Simulation summary

## B2 TaRu [Pm-3m]
GGA-PBE results
remark: doubtful: the cell is unstable against strain in DFT
elastic stiffness constant C<sub>11</sub>: 123.5 GPa
elastic stiffness constant C<sub>12</sub>: 319.2 GPa
elastic stiffness constant C<sub>44</sub>: 81.66 GPa

## tetragonal ordered Hf<sub>0.5</sub>Zr<sub>0.5</sub>O<sub>2</sub> [P-4m2, #115]
MACE-MPA-0 (machine-learned potential) results
elastic stiffness constant C<sub>11</sub>: 332.4 GPa
elastic stiffness constant C<sub>12</sub>: 233.5 GPa
elastic stiffness constant C<sub>13</sub>: 59.28 GPa
elastic stiffness constant C<sub>33</sub>: 276.1 GPa
elastic stiffness constant C<sub>44</sub>: -12.78 GPa

## defect chalcopyrite CdIn2Se4 [I-4]
HSE06@PBE results
calculated direct gap E<sub>g</sub>,dir: 1.674 eV
observed: smallest direct gap = 1.49 eV (β, absorption edge)

## β′-CdAg
optB88-vdW results
remark: doubtful
mean magnitude of the group velocity on the Fermi surface: 14.65 10⁵ m/s

## cubic CsKTeCl<sub>6</sub> [F-43m, #216]
GGA-PBE results
reciprocal of the direction-averaged inverse hole effective mass: 2.383 mₑ

## tetragonal KSrZrNbO<sub>6</sub> [P4/nmm, #129], (001) in-plane biaxial strain of +1.5%
r²SCAN results
lattice parameter a: 5.860 angstrom
lattice parameter c: 8.113 angstrom
ρ<sub>calc</sub>: 4.851 g/cm3
mean distance to the closest neighbouring atom: 2.189 angstrom
shortest K nearest-neighbour distance: 2.894 angstrom
maximum distance from K to its first-shell neighbors: 2.932 angstrom

## orthorhombic Fe<sub>3</sub>Co [Pmm2, #25], lattice parameters set to Ru<sub>3</sub>Co values
rSCAN results
density of electronic states g(E) within roughly 0.2 eV on either side of the Fermi level: 0.520 states/eV per atom
mean magnitude of the group velocity on the Fermi surface: 4.474 10⁵ m/s
electron spin polarization in an energy window around E<sub>F</sub>: -49.55 %
maximum local spin moment: 2.934 μ_B

## monoclinic TiTaMo<sub>4</sub> [P2/m, #10], (001) in-plane biaxial strain of -1.5%
GGA-PBE results
atomic volume: 16 Å³/atom

## hexagonal MoVS<sub>2</sub>Se<sub>2</sub> [P-6m2, #187]
r2SCAN+rVV10 results
net magnetic moment μ: 0.2 μB/atom

## trigonal PbSi<sub>5</sub>C<sub>5</sub>Sn [P3m1, #156]
GGA-PBEsol results
remark: doubtful
density of electronic states g(E) within roughly 0.4 eV on either side of the Fermi level: 0.156 states/eV per atom

## tetragonal SrScB<sub>4</sub>C<sub>4</sub> [P4/m, #83], under uniaxial strain of -2% in the [110] direction
PET-OMat-S (machine-learned potential) results
strain energy E<sub>s</sub>: 5.899 meV/atom
axial stress under uniaxial loading (tensile positive): -8.881 GPa

## tetragonal Be<sub>12</sub>V [I4/mmm, #139], (001) plane strained biaxially by +1%, remaining dimensions unchanged
GGA-PBEsol results
density of electronic states g(E) within roughly 0.4 eV on either side of the Fermi level: 0.234 states/eV per atom
electron spin polarization in an energy window around E<sub>F</sub>: 0.56 %
maximum local spin moment: 0.368 μ_B
strain energy E<sub>s</sub>: 1.615 meV/atom
average in-plane stress (tensile positive): 3.442 GPa

## orthorhombic Lu<sub>2</sub>RhCoC<sub>2</sub> [Pmmm, #47], (100) in-plane biaxial strain of -0.75%
GGA-PBE results
density of electronic states g(E) within roughly 0.2 eV on either side of the Fermi level: 0.529 states/eV per atom

## hexagonal MoVTe<sub>4</sub> [P-6m2, #187], (0001) in-plane biaxial strain of +0.75%
rev-vdW-DF2 results
relative change in the (0001) interplanar spacing: -0.686 %

## rhombohedral ordered LiTa<sub>0.5</sub>Nb<sub>0.5</sub>S<sub>3</sub> [R3, #146], (0001) in-plane biaxial strain of -1%
GGA-PBE results
remark: without LO-TO splitting
maximum zone-center phonon frequency (no LO-TO splitting): 444 1/cm

## monoclinic CdP<sub>4</sub> [P2<sub>1</sub>/c, #14]
HSE results
remark: doubtful: the step to a band edge, which was taken from another method's bands, may not hold here
calculated direct gap E<sub>g</sub>,dir: 1.041 eV
observed: band gap = 1.15 eV (monoclinic, polycrystal, thermal gap from electrical measurements, resistivity and Hall constant)

## tetragonal SnCuO<sub>2</sub> [P4mm, #99]
LDA+SOC results
B<sub>0</sub>: 47 GPa

## zinc-blende GaAs [F-43m, #216], (001) in-plane biaxial strain of +2%
LDA results
remark: without LO-TO splitting
maximum zone-center phonon frequency (no LO-TO splitting): 265 1/cm
observed: unstrained GaAs (F-43m): highest zone-centre phonon = 269.1 cm⁻¹ (polycrystal, 295 K, micro-Raman)

## tetragonal Ba<sub>2</sub>Ti<sub>2</sub>Co<sub>2</sub>As<sub>4</sub>O [I4/mmm, #139], (001) plane strained biaxially by +2.4%, remaining dimensions unchanged
GGA-PBE results
calculated bandgap: 0.0 eV

## ordered BiSbSe<sub>0.5</sub>Te<sub>2.5</sub>, 2D sheet
RPBE results
ionization energy: 5.1 eV

## trigonal Mg<sub>3</sub>Zn<sub>2</sub>CdS<sub>3</sub>Se<sub>3</sub> [P31m, #157], +2.4% axial strain along [0001] at fixed cross-section
PBEsol+U results
electron effective mass m*: 0.16 mₑ

## monoclinic AgSbO<sub>2</sub> [C2/m, #12]
AM05 results
calculated bandgap: 1.5 eV

## monoclinic ordered Ca<sub>0.5</sub>Ba<sub>0.5</sub>Hf<sub>0.5</sub>Zr<sub>0.5</sub>O<sub>3</sub> [Pm, #6], under uniaxial strain of +2% in the [100] direction
GGA-PBE results
calculated bandgap: 3.7 eV

## tetragonal La<sub>2</sub>ScFeO<sub>6</sub> [P4/mmm, #123], pressure: 3 GPa
LDA results
calculated bandgap: 0.0 eV

## trigonal Pb<sub>3</sub>S<sub>2</sub>Se [P-3m1, #164], +1.5% axial strain along [0001] at fixed cross-section
GGA-PBEsol results
strain energy E<sub>s</sub>: 1.446 meV/atom
axial stress under uniaxial loading (tensile positive): 1.219 GPa

## GeSi11 [P-4m2], +2.4% biaxial strain in the (001) plane
GGA-PBE results
atomic volume: 21 Å³/atom

## TaZrSi2 [R-3m], +2% biaxial strain in the (0001) plane, other dimensions held
GGA-PBEsol results
lowest q = 0 optical phonon frequency ν<sub>opt</sub> (minus sign if imaginary): 134.5 1/cm

## monoclinic WNbAl<sub>6</sub> [C2/m, #12], pressure: 8 GPa
GGA-PBEsol results
calculated bandgap: 0.0 eV

## tetragonal ZrTi<sub>2</sub>N<sub>3</sub> [I4/mmm, #139]
rSCAN results
density of electronic states g(E) within roughly 0.2 eV on either side of the Fermi level: 0.366 states/eV per atom

## monoclinic TiPt<sub>3</sub>Si<sub>4</sub> [Pm, #6], (001) in-plane biaxial strain of -2.25%
AM05 results
remark: doubtful: the average over energy may be far from the value at the Fermi level itself, and can even change the other way
density of electronic states g(E) within roughly 0.2 eV on either side of the Fermi level: 0.564 states/eV per atom

## tetragonal ordered Hf<sub>0.25</sub>Zr<sub>0.75</sub>O<sub>2</sub> [P-4m2, #115], (100) in-plane biaxial strain of +2.25%
AM05 results
calculated bandgap: 4.0 eV

## monoclinic Hf<sub>2</sub>TiS<sub>6</sub> [C2/m, #12]
rev-vdW-DF2 results
E<sub>form</sub>: -1.6 eV per atom